Simulation summary

## tetragonal LaBiV2O8 (space group I-4m2, #119)
DFT (PBEsol) results
average volume per atom: 15 A^3/atom

## monoclinic Zr2Pt2S2Te5Se (space group Cm, #8)
hybrid DFT (HSE06) results
average volume per atom: 27 A^3/atom

## rhombohedral ordered In0.2Ga0.8P (space group R3m, #160)
GFN1-xTB (tight binding) results
softest optical mode frequency at q = 0 (negative if unstable): 42.84 cm^-1

## t-Se, -1.5% (10-10) biaxial strain
r²SCAN+D3(BJ) results
remark: without LO-TO splitting
highest-frequency Γ mode without LO–TO splitting: 237 cm^-1
observed: unstrained Se (trigonal, P3121): highest zone-centre phonon 233 cm⁻¹ (vibrational spectroscopy)

## cubic Cu2O (space group Fd-3m, #227)
HSEsol results
computed smallest valence-to-conduction band gap at the same k-point: 2.637 eV
observed: Cu2O (Pn-3m): band gap 2.2 eV (0 K)

## tetragonal SrCa2Ga (space group P4/mmm, #123)
DFT (PBEsol) results
formation energy per atom: -0.2 eV per atom

## tetragonal BaV2P2 (space group I4/mmm, #139)
DFT (PBEsol) results
single-crystal elastic constant C33: 133.7 GPa
single-crystal elastic constant C44: 64.34 GPa
ħω_p (directional average): 3.318 eV
ħω_p,ab: 3.723 eV
Drude ħω_p (c-axis component): 2.304 eV
ρ × λ (directional average): 16.22 10⁻¹⁶ Ω m²

## hexagonal YTiB4 (space group P6/mmm, #191)
RPA@r²SCAN results
formation energy per atom: -0.8 eV per atom

## tetragonal ordered Mg0.5Zn0.5O (space group P-4m2, #115)
GW (G₀W₀@r²SCAN) results
computed smallest valence-to-conduction band gap at the same k-point: 4.127 eV
observed: Mg0.5Zn0.5O (alloy, P63mc): band gap 4.5 eV (film)

## tetragonal BaCaAg2Te2F2 (space group P4mm, #99)
DFT (PBEsol) results
computed smallest valence-to-conduction band gap at the same k-point: 1.328 eV

## monoclinic Y3LuCo4 (space group Cm, #8), pressurized to 2.5 GPa
optB88-vdW results
computed Eg: 0.0 eV

## orthorhombic YMnCoGe2 (space group F222, #22)
hybrid DFT (HSE06) results
remark: doubtful: the cell isn't fully relaxed
computed Eg: 0.0 eV